Computed values

Hg2SiO4 (Fddd), neutral O monovacancy (VO), simulation box of 28 atoms by r2SCAN => computed max. energy gap near EF 1.867 eV, computed E_LUMO − E_HOMO 1.867 eV
ordered MoS0.25Se1.25Te0.5 (Pm), neutral antisite Se on the Te sublattice (SeTe) (site 2 of 2), supercell size: 24 atoms, reference: pure elements by LDA (remark: doubtful: it includes the strain energy of another functional's geometry) => defect formation energy -0.73 eV
Cu5AuSn2 (Amm2) by PET-OMAD-S (machine-learned potential) => enthalpy of formation -0.02 eV/atom
Ge2BiSb3Te8 (Pm), nanosheet, 1L nanosheet by PBE (remark: doubtful) => ionization potential 5.23 eV
(11-20)-oriented ordered Cd0.2Zn0.8Se surface (R3m), thickness t = 6.1 Å by PBE => E_vac − E_CBM 3.63 eV
(11-20)-oriented ordered GaP0.5As0.5 surface (P3m1), thickness t = 7.8 Å by HSE06@PBE => computed band-gap energy 2.17 eV [observed: bulk GaP0.5As0.5 (alloy, F-43m): band gap 2.05 eV]
SnPbGe2Se4 (Pm) by optB88-vdW => electron effective mass m* 0.28 m_0
wurtzite CdTe by PBE => cell volume per atom 36.3 Å³/atom [observed: CdTe (F-43m): volume 34.01 Å³/atom (diffraction)]
ThB6 (Pm-3m), (311) surface, 3.7 Å film by SevenNet-0 (machine-learned potential) => specific surface energy 1.70 J/m²
(11-20)-oriented In3PAsSb surface (P3m1), thickness t = 4.3 Å by PBE (remark: doubtful: it includes the strain energy of another functional's geometry) => specific surface energy 0.34 J/m²
rutile GeO2 (P42/mnm), (100) surface, 6.7 Å film by PBE+D3(BJ) => computed band-gap energy 2.18 eV [observed: bulk GeO2 (rutile, P42/mnm): band gap 4.68 eV]
(11-20)-oriented hexagonal CdS surface, thickness t = 8.4 Å by PBE0@PBE => ionization potential 7.17 eV [observed: CdS (P63mc): ionisation energy 7.21 eV]